Computed values

Within PBEsol, AlIn2Sc2N5 in C2/m, no. 12 (uniaxially strained by +1.5% along [010], zero transverse strain) (remark: doubtful) is found to have a hole mass (harmonic mean over directions) of 0.718 m_e.
Within Buckingham (force field), TiO2(B) in C2/m (-0.8% biaxial strain in the (001) plane) is found to have a volume of 11.8 Å³/atom. Experimentally, unstrained TiO2 (P42/mnm) has a volume of 10.39 Å³/atom (diffraction).
Within PBEsol, Zn5CdMg2O8 in R3m, no. 160 (remark: doubtful: it includes the strain energy of another functional's geometry) is found to have an energy of formation of -1.70 eV/atom.
Within LDA, α-quartz GeO2 in P3121 (+2.4% biaxial strain in the (0001) plane) is found to have a lattice constant a of 4.994 Å, a lattice constant c of 5.582 Å, a density of 4.324 g/cm³, a mean distance to the nearest neighbour of 1.755 Å, a shortest distance from O to its first shell of neighbours of 1.755 Å and a longest distance from O to its first shell of neighbours of 1.761 Å. In experiments on unstrained GeO2 (trigonal, C8 type, P3121), a = 4.972, c = 5.684 Å. In experiments on unstrained GeO2 (α-quartz type, P3121), the density is 4.2797 g/cm³ (299 K, X-ray density).
LiNaClBr in R3m, no. 160 was studied in MS2, where its computed smallest direct gap equals 5.239 eV.
Within r²SCAN, Sc2LuN3 in Immm, no. 71 (+1.6% strain applied along the [001] axis) (remark: without LO-TO splitting) is found to have a top optical phonon of 553 cm-1.
P in Cmce, no. 64 ((010) plane strained biaxially by +1%) was studied in PBE+D3(BJ), where its longest distance from P to its first shell of neighbours equals 2.251 Å and its strain normal to the (010) plane equals -0.102 %.
AlB2-type TiB2 was studied in rev-vdW-DF2, where its computed band gap equals 0.00 eV. As measured, it has a band gap of 0 eV (a metal, no gap).
Within PBEsol, Sn2WFe in P2_1, no. 4 (remark: doubtful: it includes the strain energy of another functional's geometry) is found to have an energy of formation of 0.33 eV/atom.
SnAl in P6_3/mmc, no. 194 was studied in PBE, where its density of states within about 0.2 eV of the Fermi level equals 0.457 states/eV per atom and its mean Fermi velocity equals 10.71 10⁵ m/s.
Within LDA, 2H-MoTe2 in P63/mmc (+3.6% uniaxial strain along [1-100]) is found to have a hole mass (harmonic mean over directions) of 1.275 m_e, an energy relative to the unstrained cell of 11.41 meV/atom and a uniaxial stress, positive in tension of 4.173 GPa.
Sb2WO6 in Aea2, no. 41 ((001) plane strained biaxially by -3%) was studied in LDA, where its longest distance from W to its first shell of neighbours equals 2.034 Å and its strain normal to the (001) plane equals 2.056 %.
Within PET-OMAD-S+D3(BJ) (machine-learned potential), elpasolite InNaCs2Cl6 ((001) plane strained biaxially by +0.8%) is found to have a volume of 27.9 Å³/atom.
Si5C3Ge2 in I-4m2, no. 119 (6 GPa) was studied in MACE-MPA-0 (machine-learned potential) (remark: doubtful: it relaxed to a cell whose proportions differ from the given one's by over 8%), where its volume equals 13.4 Å³/atom.
Nb2ScYO8 in P1, no. 1 was studied in PBE, where its longest distance from Y to its first shell of neighbours equals 2.373 Å.
Mg4As2O9 in P-3c1, no. 165 was studied in PBE, where its density equals 4.258 g/cm³, its mean distance to the nearest neighbour equals 1.902 Å, its lattice constant a equals 5.068 Å, its lattice constant c equals 13.71 Å and its mean distance from the As site to its 6 nearest neighbours equals 1.891 Å.